Computed values

At the DFT (LDA) level, Zr2TiSnTe8 [P2/m] (+3% uniaxial strain along [100], other dimensions held) shows a density of states within about 0.4 eV of the Fermi level of 0.444 states/eV per atom, an energy relative to the unstrained cell of 2.947 meV/atom and a uniaxial stress, positive in tension of 1.081 GPa.

At the DFT-PBEsol level, Li4Rh2HgPb [R3m] shows a theoretical band gap of 0.00 eV.

At the DFT-PBE level, VNiSi4 [R-3m] shows a density of states within about 0.2 eV of the Fermi level of 0.556 states/eV per atom.

At the DFT-PBEsol level, BePr3PS4 [P-43m] shows a formation energy of -1.51 eV per atom.

At the DFT-PBEsol level, Fe4B3 [C2/c] shows a formation energy of -0.39 eV per atom.

At the DFT-PBE level, Nb2AlC MAX phase (at 6 GPa) shows a volume of 14.2 Å³ per atom.

At the HSEsol level, AlB2P3 [Amm2] shows a theoretical smallest direct gap of 1.468 eV.

According to PBE+rVV10L, Sn4ZrSe9Te [P3m1] has a density of states within about 0.4 eV of the Fermi level of 0.172 states/eV per atom.

At the HSE06@PBE level, SiGeN2F2 [Cmmm] (at 6 GPa) shows a theoretical band gap of 2.88 eV.

According to DFT (LDA), PbSn4 [I-4m2] (remark: doubtful: it includes the strain energy of another functional's geometry) has a formation energy of 0.08 eV per atom.

At the PET-OMat-S (machine-learned potential) level, Ni [I4/mmm] shows a volume of 10.9 Å³ per atom. Measurements on Ni (Fm-3m) find a volume of 10.94 Å³/atom (293 K, diffraction).

At the DFT-PBEsol level, Fe3Sn [Fm-3m] shows a density of states within about 0.2 eV of the Fermi level of 0.853 states/eV per atom, a mean Fermi velocity of 3.306 10⁵ m/s, a spin polarisation near the Fermi level of -34.06 %, a shear modulus (Hill average) of 49.90 GPa, a Young's modulus (Hill average) of 136.5 GPa and an elastic constant C11 of 189.7 GPa.

According to DFT-PBEsol, Pt2PdNiSi4 [Pm] has a shortest distance from Pt to its first shell of neighbours of 2.348 Å and a longest distance from Pt to its first shell of neighbours of 2.862 Å.

At the DFT-PBEsol level, Cs4SnTeS3 [Cc] (remark: doubtful) shows a hole mass (harmonic mean over directions) of 1.986 m_e.

According to GLLB-SC, MgS [Fm-3m] (on the lattice of MgSe) (remark: doubtful) has a mean electron effective mass of 0.24 electron masses.

According to PBE+D3(BJ), MgSiN2 [P-6m2] has a theoretical band gap of 0.41 eV. In experiments on MgSiN2 (Pna21), the band gap is 5.6 eV (X-ray emission and absorption).